DFT results

| Crystal | Symmetry | System | Functional | Remark | Result | observed |
|---|---|---|---|---|---|---|
| monoclinic In2Mg5 | C2/m | (100) plane strained biaxially by +3% | PET-MAD-S 1.6 (machine-learned potential) | - | V/N 24 Å3/atom | - |
| monoclinic ZnCoO2 | Cm | (001) plane strained biaxially by -1.5% | PBEsol | - | a-axis lattice constant 5.387 Å; lattice parameter b 3.135 Å; c-axis lattice parameter 5.614 Å; crystal density 5.771 g/cm³; nearest-neighbor distance averaged over all atoms 1.918 Å; smallest first-neighbour distance of oxygen 1.895 Å | - |
| monoclinic In2Cu2SSe3 | C2 | (100) plane strained biaxially by +4.5% | LDA | - | V/N 23 Å3/atom | - |
| PdFeTe2Se2 | P2/m | - | PET-OMat-S (machine-learned potential) | doubtful: it relaxed to a cell whose proportions differ from the given one's by over 8% | lowest zone-center optical phonon frequency (negative if imaginary) 80.25 cm^-1 | - |
| orthorhombic InAl2Sc3Y2N8 | Pmm2 | +5.4% [100]/[010] shear strain | r2SCAN | - | nearest-neighbor distance averaged over all atoms 2.190 Å; smallest first-neighbour distance of yttrium 2.281 Å; largest Y–ligand distance in the first coordination shell 2.480 Å | - |
| rocksalt indium mononitride | Fm-3m | - | PBEsol | - | compression modulus 182 GPa | bulk modulus = 170 GPa |
| FeVO4 | Cmmm | - | MACE-MPA-0 (machine-learned potential) | without LO-TO splitting | highest Γ-point phonon frequency 683 cm^-1 | - |
| PtHfS4 | - | nanosheet, isotropic in-plane strain of +1.5% | RPBE | - | computed band gap 1.0 eV | - |
| KSrCO3F | P-6m2 | -1% biaxial strain in the (0001) plane | HSE06@PBE | - | computed direct gap E_g,dir 5.891 eV | unstrained KSrCO3F (P-6m2): optical gap = 6.36 eV (single crystal, UV transmission cut-off wavelength) |
| rhombohedral ScSb3Se4Te2 | R3m | +1% biaxial (0001) strain at constant perpendicular cell length | PBE+D3(BJ) | - | computed band gap 0.5 eV | - |
| Li2TaVS6 | R3 | - | PET-OMAD-S (machine-learned potential) | without LO-TO splitting | highest Γ-point phonon frequency 440 cm^-1 | - |
| monoclinic Ga5In2N2Sb5 | Cm | - | PET-OMAD-S (machine-learned potential) | doubtful: it relaxed to a cell whose proportions differ from the given one's by over 8%; without LO-TO splitting | highest Γ-point phonon frequency 606 cm^-1 | - |
| BaAg2Ga | R-3m | +1.5% biaxial strain in the (0001) plane, other dimensions held | PET-MAD-S 1.6 (machine-learned potential) | - | strain energy per atom 5.649 meV/atom; avg. in-plane stress (+ = tension) 2.179 GPa | - |
| LiInS2 | Pna21 | +0.75% shear strain between [100] and [010] | HSE06@PBE | - | computed direct gap E_g,dir 3.117 eV | unstrained LiInS2 (Pna21): band gap = 3.59 eV (298 K) |
| hexagonal AuLaO2 | P-6m2 | - | PBE | - | V/N 19 Å3/atom | - |
| monoclinic Mo3TiN4 | P2/m | - | BLYP | - | computed band gap 0.0 eV | - |
| NaEuZn2 | P4/mmm | at 2 GPa | WC | - | electronic density of states near the Fermi level (within about 0.4 eV) 1.034 states/eV per atom; largest on-site spin moment 6.737 Bohr magnetons | - |
| Sn2SiGeSe8 | - | nanosheet | r2SCAN+rVV10 | - | EA 5.7 eV | - |
| tetragonal Al5Mg2 | I4/mmm | [110] axis strained uniaxially by -1.2% | PBEsol | - | V/N 18 Å3/atom | - |
| fluorite-type tin(IV) oxide | Fm-3m | - | PBEsol | without LO-TO splitting | highest Γ-point phonon frequency 517 cm^-1 | SnO2 (rutile, P42/mnm): highest zone-centre phonon = 782 cm⁻¹ (single crystal, B2g, Raman active) |
| Y3TlZnP4 | P-43m | - | PBE | - | E_form -0.8 eV atom⁻¹ | - |
| tetragonal CuCaSe2 | P4/mmm | - | WC | - | lowest zone-center optical phonon frequency (negative if imaginary) -75.32 cm^-1 | - |
| tetragonal AlGaLa2O6 | P4/mmm | - | PET-OMat-S (machine-learned potential) | without LO-TO splitting | highest Γ-point phonon frequency 665 cm^-1 | - |
| rhombohedral ordered Sn0.5Si0.5C | R3m | using the PbSiC2 cell parameters | PBEsol | - | lowest zone-center optical phonon frequency (negative if imaginary) 169.6 cm^-1 | - |